{"compound": "CsLiMgS2", "space_group": "I-4m2", "system": "(100) surface, 4.2-Å-thick slab", "method": "hybrid DFT (HSE06)", "calculated E_g (direct) [eV]": 3.803}
{"compound": "NbCrS5", "space_group": "P21/m", "system": "sheet, 2 layers", "method": "r2SCAN+rVV10", "density of electronic states g(E) within roughly 0.2 eV on either side of the Fermi level [states/eV per atom]": 0.277, "near-E_F spin polarization [%]": 57.31, "maximum spin magnetic moment on a single atom [μB]": 2.680}
{"compound": "VPd2NiGe2", "space_group": "P-4m2", "system": "neutral Pd_{V}, supercell of 24 atoms", "method": "HISS", "density of electronic states g(E) within roughly 0.4 eV on either side of the Fermi level [states/eV per atom]": 0.215, "near-E_F spin polarization [%]": -23.51, "cell spin magnetic moment [μB]": 11.08, "maximum spin magnetic moment on a single atom [μB]": 2.340}
{"compound": "Mg6Cd15Sb2Te19", "space_group": "Cm", "system": "dopants close together", "method": "r2SCAN+D3(BJ)", "remark": "doubtful: it includes the strain energy of another functional's geometry", "pair interaction energy E_int (negative values indicate attraction) [eV]": -0.554}
{"compound": "ScZr4Ru5", "space_group": "P4/mmm", "system": "(110) surface, 4.6-Å-thick slab", "method": "DFT (r2SCAN)", "avg. NN distance r_NN [Å]": 2.622, "film thickness measured between the outermost atomic centers [Å]": 2.308, "shortest nearest-neighbor distance [Å]": 2.591}
{"compound": "NiAgCu2", "space_group": "P4/mmm", "method": "DFT (r2SCAN)", "density of electronic states g(E) within roughly 0.4 eV on either side of the Fermi level [states/eV per atom]": 0.628}
{"compound": "Zr2Ta2MoC5", "space_group": "C2/m", "method": "optB88-vdW", "density of electronic states g(E) within roughly 0.4 eV on either side of the Fermi level [states/eV per atom]": 0.300}
{"compound": "SrCu2O3", "space_group": "Cmmm", "system": "Rb_{Sr}, 1 out of 6", "method": "DFT-PBEsol", "density of electronic states g(E) within roughly 0.4 eV on either side of the Fermi level [states/eV per atom]": 0.297}
{"compound": "Sn5TeSe5", "space_group": "P-1", "system": "neutral Sn vacancy (site 1 of 3), 33-atom cell, from the pure elements", "method": "PET-OMAD-S (machine-learned potential)", "ΔE_f [eV]": 0.74}
{"compound": "Ba3Y4O9", "space_group": "R3", "lab value": "band gap 5.59 eV (powder, diffuse reflectance)", "method": "DFT-PBEsol", "calculated largest energy gap near the Fermi level [eV]": 3.432, "calculated electronic gap between occupied and empty levels [eV]": 3.432}
{"compound": "Cu2ZnSnSe4", "space_group": "I-42m", "method": "hybrid DFT (HSE06)", "calculated electronic gap between occupied and empty levels [eV]": 0.646}
{"compound": "LaRhSb2", "space_group": "P4/nmm", "system": "(100) surface, 13.1-Å-thick slab", "method": "MACE-MPA-0 (machine-learned potential)", "surface energy [J/m2]": 0.64}
{"compound": "Hf3Ti2In3", "space_group": "P63/mcm", "method": "rVV10", "remark": "doubtful: it includes the strain energy of another functional's geometry", "ΔH_f [eV atom⁻¹]": -0.08}
{"compound": "B6AlInSb6As2", "space_group": "Fmm2", "method": "LAK", "remark": "doubtful: it includes the strain energy of another functional's geometry", "ΔE_mix vs. Pmm2 B3AlSb3As and Pmm2 B3InSb3As [meV per atom]": 5.638}
{"compound": "Co", "system": "(0001)-oriented film, thickness of about 15 Å, with substitution of the outermost Co by Ni", "method": "hybrid DFT (HSE06)", "work function φ [eV]": 4.72}
{"compound": "TiGeTe4", "system": "2D form", "method": "HSEsol+SOC", "calculated largest energy gap near the Fermi level [eV]": 0.981, "calculated electronic gap between occupied and empty levels [eV]": 0.981}
{"compound": "La2Pt3Zn4In", "space_group": "P-4m2", "system": "neutral In-on-La antisite, 30-atom cell, from the pure elements", "method": "N12", "remark": "doubtful: it includes the strain energy of another functional's geometry", "ΔE_f [eV]": 2.38}
{"compound": "TaV5W6", "space_group": "Immm", "method": "r2SCAN-L", "density of electronic states g(E) within roughly 0.4 eV on either side of the Fermi level [states/eV per atom]": 0.885}
{"compound": "TiTaC", "space_group": "P3m1", "system": "(11-20) surface, 7.6-Å-thick slab", "method": "optB88-vdW", "density of electronic states g(E) within roughly 0.2 eV on either side of the Fermi level [states/eV per atom]": 0.755}
{"compound": "TiIrCoAl", "space_group": "F-43m", "system": "Fe_{Ir}, 1 out of 8", "method": "BEEF-vdW", "remark": "doubtful: the average over energy may be far from the value at the Fermi level itself, and can even change the other way", "near-E_F spin polarization [%]": 66.09}
{"compound": "Hf3ZnGa3", "space_group": "C2/m", "system": "(001) surface, 12.3 Å film", "method": "WC", "work function φ [eV]": 4.00}
{"compound": "Mg3Au2Ag2", "space_group": "R-3m", "system": "(0001) surface, 20.1-Å-thick slab", "method": "r2SCAN+SOC", "remark": "doubtful", "density of electronic states g(E) within roughly 0.2 eV on either side of the Fermi level [states/eV per atom]": 0.250}
{"compound": "Sr4MgZn3", "space_group": "I4/mmm", "method": "DFT (r2SCAN)", "atomic volume [Å3/atom]": 30.9}
{"compound": "Sr3MnN3", "space_group": "P63/m", "system": "(0001) surface, 13.0-Å-thick slab", "method": "hybrid DFT (HSE06)", "remark": "doubtful: it includes the strain energy of another functional's geometry", "surface energy [J/m2]": 0.57}